Task: estimate the PET-MAD-S 1.6 (machine-learned potential) result for LuZrPtAu3 in Cm (at 16 GPa).
Answer: V/N 17.1 A^3/atom

In experiments on TaVO5 (Pnma) at ambient pressure, the volume is 16.19 Å³/atom (diffraction).
Q: What does PET-OMat-S (machine-learned potential) give for TaVO5 in No. 6 (at 3 GPa)?
A: The V/N is 12.6 A^3/atom.